First-principles data

MACE-MPA-0 (machine-learned potential) predicts that h-ScN [P6_3/mmc] (initialized in the wurtzite phase) has a shear modulus (Hill average) of 77.98 GPa, a Young's modulus (Hill average) of 202.5 GPa, an energy relative to the rocksalt structure of 86.09 meV/atom, a Poisson's ratio (Hill average) of 0.299, a longitudinal speed of sound in a polycrystal of 8.616 km/s and a transverse speed of sound in a polycrystal of 4.617 km/s.
GGA-PBE predicts that Ge3C [P-4m2] has a density of 5.424 g/cm³, a mean distance to the nearest neighbour of 2.192 Å, a lattice constant a of 3.646 Å, a lattice constant c of 5.293 Å and a mean distance from the C site to its 4 nearest neighbours of 2.124 Å.
Measurements on GaInO3 (P63/mmc) at ambient pressure find a volume of 11.42 Å³/atom (diffraction). GGA-PBE predicts that GaInO3 [C2/m] (pressure: 8 GPa) has a volume of 11.5 Å³ per atom.
PBEsol+D3 predicts that Ga3As2P [I-4m2] has a formation energy of -0.33 eV per atom.
DFT-LDA predicts that Ga3Al2BN6 [Cm] (pressure: 4 GPa) has a theoretical band gap of 3.32 eV.
r2SCAN meta-GGA gives Ag2CuIn [P-6m2] (pressure: 4 GPa) a theoretical band gap of 0.00 eV.
r2SCAN+D3(BJ) predicts that Al4TeSe2S [P3m1] (remark: without LO-TO splitting) has a highest zone-center phonon frequency of 466 cm⁻¹.
r2SCAN+D3(BJ) gives HgGaSSe [P-6m2] (remark: doubtful: the gap is so narrow that the bands may be inverted) a hole mass (harmonic mean over directions) of 0.684 m_e.